DFT results

At the r2SCAN shifted to the HSE06 gap level, BaGaB4O8(OH)·H2O (P-1) shows a refractive index at long wavelengths of 1.60, an electronic permittivity of 2.56, a refractive index at 589 nm of 1.61, a birefringence at long wavelengths of 0.062, a birefringence at 589 nm of 0.064 and a Abbe number of 75.
According to r2SCAN+U+rVV10 shifted to the HSE06 gap, trigonal Mo<sub>3</sub>CsI<sub>3</sub>Cl<sub>4</sub> (P-31c, no. 163) has a refractive index at long wavelengths of 2.24, an electronic permittivity of 5.00, a refractive index at 589 nm of 2.38, a birefringence at long wavelengths of 0.026, a birefringence at 589 nm of 0.032 and a Abbe number of 11.
At the r2SCAN+rVV10 shifted to the HSE06 gap level, PbBr3 (C2/m) shows a refractive index at long wavelengths of 2.34, an electronic permittivity of 5.48, a refractive index at 589 nm of 2.64, a birefringence at long wavelengths of 0.821, a birefringence at 589 nm of 1.330 and an onset of direct absorption at 1 per μm of 2.67 eV.
According to r2SCAN+rVV10 shifted to the HSE06 gap, Rb2PuI4Br2 (C2/m) has a refractive index at long wavelengths of 2.05, an electronic permittivity of 4.20, a refractive index at 589 nm of 2.30, a birefringence at long wavelengths of 0.115, a birefringence at 589 nm of 0.415 and an onset of direct absorption at 1 per μm of 1.72 eV.
At the r2SCAN shifted to the HSE06 gap level, trigonal PtNi<sub>3</sub>Tl<sub>2</sub>Se<sub>6</sub> (P-3m1, no. 164) shows a refractive index at long wavelengths of 3.85, an electronic permittivity of 14.9, a refractive index at 589 nm of 4.84, a birefringence at long wavelengths of 0.415, a birefringence at 589 nm of 0.695 and an onset of direct absorption at 1 per μm of 1.46 eV.
At the r2SCAN+U shifted to the HSE06 gap level, orthorhombic CsVO<sub>5</sub>P (P2<sub>1</sub>2<sub>1</sub>2<sub>1</sub>, no. 19) shows a refractive index at long wavelengths of 1.65, an electronic permittivity of 2.72, a refractive index at 589 nm of 1.67, a birefringence at long wavelengths of 0.061, a birefringence at 589 nm of 0.065 and a Abbe number of 49.
In experiments on Tl2Co(SO4)2·6H2O (P21/c), the refractive index is 1.599 (powder, at 589 nm, least principal value, grain immersion in white light) and the size of the birefringence is 0.0229 (monoclinic Tutton's salt, single crystal, at 589 nm). According to r2SCAN+U shifted to the HSE06 gap, Tl2Co(SO4)2·6H2O (P21/c) has a refractive index at long wavelengths of 1.64, an electronic permittivity of 2.68, a refractive index at 589 nm of 1.66, a birefringence at long wavelengths of 0.011, a birefringence at 589 nm of 0.012 and a Abbe number of 49.
According to r2SCAN shifted to the HSE06 gap, orthorhombic strontium sulfite (SrSO<sub>3</sub>) (Pnma, no. 62) has a refractive index at long wavelengths of 1.74, an electronic permittivity of 3.04, a refractive index at 589 nm of 1.76, a birefringence at long wavelengths of 0.054, a birefringence at 589 nm of 0.057 and a Abbe number of 54.